DFT results

tetragonal iron oxide FeO [P42/mmc, no. 131]
functional: PBEsol
remark: not the ground state
net magnetization: 1.0 μB/atom

tetragonal intermetallic WMoPt2 [I4/mmm, no. 139]
functional: r²SCAN+SOC
remark: doubtful: it includes the strain energy of another functional's geometry
E_f: -0.2 eV per atom

orthorhombic Ba2GePbZn2 [Amm2, no. 38]
functional: HISS
calculated E_g: 0.0 eV

trigonal intermetallic BaSr [P-3m1, no. 164]
functional: WC
density of electronic states g(E) within roughly 0.2 eV on either side of the Fermi level: 1.490 states/eV per atom
average electron speed at the Fermi level: 1.950 10⁵ m/s

GePb2Si2C4Sn [P1]
functional: HSE06
E_f: 0.7 eV per atom

ferroelectric LiNbO3 [R3c], +0.5% biaxial strain in the (0001) plane
functional: r2SCAN
V/N: 11 Å^3/atom
expt.: unstrained LiNbO3 (R3c): volume = 10.61 Å³/atom (293 K, diffraction)

FeNi3Al4 [P4/mmm]
functional: EAM (force field)
lowest zone-center optical phonon frequency (negative if imaginary): 93.89 cm^-1

monoclinic magnesium tin mercury selenide MgSn2HgSe4 [P2/m, no. 10]
functional: r2SCAN
E_f: -0.6 eV per atom

monoclinic rubidium sodium scandium selenide RbNa2Sc3Se6 [Cm, no. 8]
functional: r2SCAN
theoretical density: 4.072 g/cm3
average nearest-neighbor distance: 2.803 angstrom
length of lattice vector a: 6.848 angstrom
b: 11.86 angstrom
length of lattice vector c: 7.778 angstrom
lattice parameter β (conventional cell): 107.1 deg

tetragonal intermetallic BaYPt2 [P4/mmm, no. 123], at the lattice parameters of CaYPt2
functional: r2SCAN
density of electronic states g(E) within roughly 0.2 eV on either side of the Fermi level: 0.365 states/eV per atom
average electron speed at the Fermi level: 6.854 10⁵ m/s
unscreened plasma energy averaged over polarisation directions: 5.292 eV
in-plane Drude plasma frequency: 5.807 eV
ω_p ∥ c: 4.070 eV
orientationally averaged ρλ figure of merit: 14.38 10⁻¹⁶ Ω m²

tetragonal intermetallic YPdAuAg [I-4m2, no. 119]
functional: r²SCAN+SOC
density of electronic states g(E) within roughly 0.2 eV on either side of the Fermi level: 0.472 states/eV per atom
average electron speed at the Fermi level: 4.912 10⁵ m/s

tetragonal aluminum niobium oxide AlNbO4 [I-4m2, no. 119]
functional: PBEsol
hole eff. mass (directional harmonic avg.): 2.493 m_e
G_VRH: 66.44 GPa
E_VRH: 178.0 GPa
C11: 362.9 GPa
C12: 121.3 GPa

Cs2CuCl [Cmcm], on the lattice of Cs2AgCl
functional: r2SCAN
average nearest-neighbor distance: 3.207 angstrom
⟨d_NN⟩ (Cu site, 2-fold coordination): 2.570 angstrom

Ti2TaIn [P4/mmm]
functional: PBEsol
V/N: 18 Å^3/atom

eta-Mn3N2, ε_biax = +1.5% in the (001) plane
functional: r²SCAN+rVV10
density of electronic states g(E) within roughly 0.4 eV on either side of the Fermi level: 0.292 states/eV per atom
largest atomic spin magnetic moment: 3.567 μ_B
E_strained − E_unstrained: 4.465 meV/atom
mean in-plane stress (negative in compression): 4.583 GPa
expt.: unstrained Mn3N2 (I4/mmm): ordered moment = 3.4 μB (for Mn, 11 K, neutron powder diffraction)

monoclinic S3SeV2 [Pm, no. 6]
functional: r²SCAN+rVV10
⟨d_NN⟩ (V site, 6-fold coordination): 2.394 angstrom